Calculated properties

## rhombohedral potassium lead phosphide K4PbP2 [#166]
DFT-PBEsol results
ΔHf: -0.10 eV per atom

## Sc2Nb2AuAg [P-1], C2/m order
optB86b-vdW results
computed band gap Eg: 0.00 eV

## cubic perovskite MoBaO3
DFT-PBE results
volume per atom: 13.4 Å3/atom

## ScAlO3 [C2/m]
DFT (LDA) results
computed band gap Eg: 4.03 eV

## tetragonal zinc copper oxide ZnCuO2 [#99], same cell size and shape as ZnSnO2
rev-vdW-DF2 results
mean nearest-neighbor separation: 1.959 Å
average Cu-site bond length (4 nearest neighbors): 1.956 Å

## orthorhombic C3Si7 [#44]
DFT-PBE results
DOS within ~0.2 eV of EF: 0.163 states/eV per atom

## CaH2 [P42/mnm], at 16 GPa
DFT-PBE results
remark: without LO-TO splitting
ω_max(Γ): 1571 1/cm

## trigonal lithium thulium nickel oxide Li2TmNiO4 [#152]
PBE+U results
lattice parameter a: 5.149 Å
lattice parameter c: 12.14 Å

## trigonal ordered HgS0.5Se0.5 [#156]
DFT-PBEsol results
volume per atom: 27.3 Å3/atom

## orthorhombic chromium titanium hafnium nitride CrTi2HfN4 [#47], (001) biaxial strain, ε = +1%
DFT-PBE results
net magnetic moment μ: 0.22 μ_B/atom

## w-BN, (0001) biaxial strain, ε = +1.5%
non-SCC DFTB (tight binding) results
energy relative to the unstrained structure: 6.326 meV per atom
average in-plane stress (tensile positive): 10.16 GPa

## Lu2ScInN4 [I-4m2]
DFT-PBEsol results
computed minimum vertical band gap: 0.544 eV

## orthorhombic ZrSiO4 [#65]
SevenNet-l3i5 (machine-learned potential) results
volume per atom: 10.7 Å3/atom
expt.: ZrSiO4 (I41/amd): volume = 10.86 Å³/atom (diffraction)

## ZrWN [Cm]
PET-MAD-S 1.6 (machine-learned potential) results
bulk elastic modulus: 241 GPa

## orthorhombic barium zirconium titanium oxide Ba3ZrTi2O9 [#25], (001) biaxial strain, ε = +2.4%
DFT (LDA) results
remark: doubtful
mh* (harmonic average over directions): 1.248 m₀

## trigonal Al8P2As3Sb3 [#156], uniaxial [0001] strain of +2.4%, laterally clamped
DFT-PBE results
energy relative to the unstrained structure: 5.678 meV per atom
uniaxial stress σ (positive in tension): 3.005 GPa

## rhombohedral scandium indium gallium oxide Sc2InGaO6 [#146]
DFT-PBEsol results
ΔHf: -2.68 eV per atom

## monoclinic ordered GeS0.25Te0.75 [#6]
DFT (r2SCAN) results
mh* (harmonic average over directions): 0.093 m₀

## tetragonal strontium hafnium zirconium oxide Sr2HfZrO6 [#123]
DFT-PBE results
volume per atom: 14.4 Å3/atom

## orthorhombic lanthanum lead tantalum oxide LaPb2TaO6 [#38]
DFT-PBE results
theoretical density: 7.391 g/cc
mean nearest-neighbor separation: 2.089 Å
lattice parameter a: 8.063 Å
unit-cell edge length b: 6.566 Å
lattice parameter c: 7.047 Å
average La-site bond length (6 nearest neighbors): 2.435 Å

## tetragonal iron cobalt boride FeCoB2 [#119], (001) biaxial strain, ε = -0.75%
DFT-PBE results
lattice parameter a: 2.921 Å
lattice parameter c: 14.76 Å
theoretical density: 7.196 g/cc
mean nearest-neighbor separation: 1.951 Å
shortest B–neighbor distance in the first coordination shell: 1.794 Å
longest B bond length in the first coordination shell: 1.794 Å

## Mo3SnS8 [Imm2], +1.5% biaxial strain in the (010) plane
DFT (LDA) results
DOS within ~0.4 eV of EF: 0.229 states/eV per atom

## monoclinic titanium iridium silicide Ti3IrSi4 [#6], -3% uniaxial deformation along [001]
DFT-PBE results
computed band gap Eg: 0.00 eV

## TiSn2S3Se3 [P3m1]
rev-vdW-DF2 results
remark: doubtful
DOS within ~0.2 eV of EF: 0.096 states/eV per atom